Calculations on a sheet of PbS with LAK yield an ionization potential of 4.7 eV. Calculations on Zr<sub>2</sub>HfBa<sub>3</sub>O<sub>9</sub> (Cmmm, #65) (+3% biaxial strain in the (001) plane) with LAK (remark: doubtful) yield a hole mass (harmonic mean over directions) of 1.302 m_e. Calculations on Cd<sub>6</sub>SSe<sub>2</sub>Te<sub>3</sub> (Cm, #8) (-1.5% biaxial strain in the (001) plane) with HSE06@PBE yield a calculated band gap of 0.9 eV. With r2SCAN meta-GGA, we obtain for Cd2SSe (Cm) an energy relative to the Cm order with 44% unlike pairs of 1.329 meV/atom. With GGA-PBEsol, we obtain for Co<sub>4</sub>ScLiSe<sub>8</sub> (F-43m, #216) a Poisson's ratio (Hill average) of 0.358, a longitudinal speed of sound in a polycrystal of 4.491 km/s, a transverse speed of sound in a polycrystal of 2.110 km/s and an elastic Debye temperature of 265.6 K. With GGA-PBEsol, we obtain for Li4NbCu3O8 (C2/m) (+3% biaxial strain in the (001) plane) (remark: doubtful) a net moment of 0.2 μB per atom. Calculations on Al2SnO5 (Cmcm) (+1.6% biaxial strain in the (001) plane, other dimensions held) with GGA-PBEsol (remark: doubtful) yield a hole mass (harmonic mean over directions) of 1.459 m_e. With GGA-PBE, we obtain for Ga2PAs (P-4m2) (+1% biaxial strain in the (100) plane, other dimensions held) a hole mass (harmonic mean over directions) of 0.096 m_e, an energy relative to the unstrained cell of 2.313 meV/atom and a mean in-plane stress, positive in tension of 1.663 GPa. With PBE+D3(BJ), we obtain for AsSb<sub>3</sub>STe<sub>2</sub>Se<sub>3</sub> (Cm, #8) an energy of formation of -0.1 eV per atom. With GGA-PBEsol, we obtain for BaSrTi2O6 (P4mm) (on the lattice of SrPbTi2O6) a lowest optical phonon at the zone centre (negative if imaginary) of 86.84 cm⁻¹, a mean electronic relative permittivity of 6.270 and a long-wavelength refractive index (mean over directions) of 2.504. In experiments on Ba0.5Sr0.5TiO3 (alloy, Pm-3m), the electronic permittivity is 5.48 (298 K, square of refractive index, film deposited at 50% OMR, refractive index squared) and the refractive index is 2.37 (film, at 600 nm, 298 K). Calculations on SnSi2 (P-3m1) with GGA-PBEsol yield a density of states within about 0.2 eV of the Fermi level of 0.271 states/eV per atom. Calculations on Bi<sub>3</sub>Mn<sub>4</sub>As (P-6m2, #187) with DFT-LDA yield a density of states at the Fermi level of 0.523 states/eV per atom, a spin polarisation near the Fermi level of 4.10 % and a largest spin moment on one atom of 3.893 μB. With WC, we obtain for bcc W a density of states within about 0.2 eV of the Fermi level of 0.458 states/eV per atom, a mean Fermi velocity of 8.166 10⁵ m/s, a shear modulus (Hill average) of 154.2 GPa, a Young's modulus (Hill average) of 399.4 GPa, an elastic constant C11 of 541.8 GPa and an elastic constant C12 of 215.5 GPa. Experimentally, it has a shear modulus of 160.6 GPa (293 K), a Young's modulus of 400 GPa (bcc), a C11 of 523 GPa (cubic, single crystal, 298 K, adiabatic) and a C12 of 199 GPa (single crystal, 298 K). With GGA-PBEsol, we obtain for B2 CoAl a density of states within about 0.2 eV of the Fermi level of 0.500 states/eV per atom and a mean Fermi velocity of 3.054 10⁵ m/s. Calculations on TaLiO<sub>3</sub> (Pnma, #62) with GGA-PBE yield a calculated band gap of 2.5 eV. Experimentally, TaLiO3 (R3c) has a band gap of 4.7 eV. With GGA-PBEsol, we obtain for HfFe<sub>2</sub>PbO<sub>6</sub> (P4/mmm, #123) (at 6 GPa) a volume of 10 Å³ per atom. With HSE06@PBE, we obtain for GaAlCdS<sub>4</sub> (P2, #3) (+2% uniaxial strain along [100], other dimensions held) a calculated band gap of 3.3 eV. With GGA-PBE, we obtain for a sheet of ZrHf<sub>3</sub>Se<sub>8</sub> (+6% uniaxial strain along a shortest lattice vector, other dimensions held) a mean distance to the nearest neighbour of 2.685 Å, a height between the outermost atoms of 3.053 Å, a shortest distance from Se to its first shell of neighbours of 2.680 Å and a longest distance from Se to its first shell of neighbours of 2.746 Å. Calculations on CePd2Si2 (I4/mmm) with PW91 yield a largest spin moment on one atom of 0.313 μB. In the lab, it shows an ordered moment of 0.62 μB (ThCr2Si2-type tetragonal, for Ce, neutron diffraction). With GGA-PBEsol, we obtain for SnTiPbBaO<sub>6</sub> (P4<sub>2</sub>/mmc, #131) an energy relative to the F-43m order of 1.790 meV/atom. With GGA-PBE, we obtain for orthorhombic MgGeN<sub>2</sub> (Pna2<sub>1</sub>, #33) (remark: without LO-TO splitting) a top optical phonon of 747 cm⁻¹. Calculations on beta-Ge3N4 (P63/m) (started as P63) with GGA-PBEsol yield a volume of 12 Å³ per atom. With GGA-PBEsol, we obtain for TiCa<sub>3</sub>CAs<sub>2</sub> (P-6m2, #187) (at 4 GPa) (remark: not the ground state) a net moment of 0.2 μB per atom. Calculations on As<sub>2</sub>FeGaO<sub>6</sub> (R3, #146) with MACE-MPA-0 (machine-learned potential) yield a volume of 14 Å³ per atom. Calculations on HfZrNi2Sn2 (R3m) with DFT-LDA yield a mean electron mass of 0.51 electron masses. Calculations on Cu<sub>3</sub>Ge (Pm-3m, #221) with GGA-PBE yield a lattice constant a of 3.726 Å, a density of 8.449 g/cm³ and a mean distance to the nearest neighbour of 2.635 Å. With PET-OMAD-S (machine-learned potential), we obtain for Ta<sub>3</sub>HfSi<sub>8</sub> (Amm2, #38) a volume of 15 Å³ per atom. With GGA-PBEsol, we obtain for Ga<sub>2</sub>PSb (P3m1, #156) (on the lattice of In2PSb) a density of states within about 0.2 eV of the Fermi level of 0.094 states/eV per atom. With r2SCAN meta-GGA, we obtain for MoWGeSi<sub>3</sub> (Amm2, #38) a density of states within about 0.2 eV of the Fermi level of 0.075 states/eV per atom. Calculations on wurtzite AlP (P6<sub>3</sub>mc, #186) (at 4 GPa) with GGA-PBEsol yield a static permittivity of 10. In the lab, AlP (F-43m) at ambient pressure shows a static permittivity of 9.83. With GGA-PBE, we obtain for OsNbO<sub>4</sub> (Cmmm, #65) (-1% uniaxial strain along [100]) a volume of 11 Å³ per atom. With MACE-MPA-0 (machine-learned potential), we obtain for AlScIn<sub>2</sub>O<sub>6</sub> (P4/mmm, #123) an energy of formation of -2.0 eV per atom.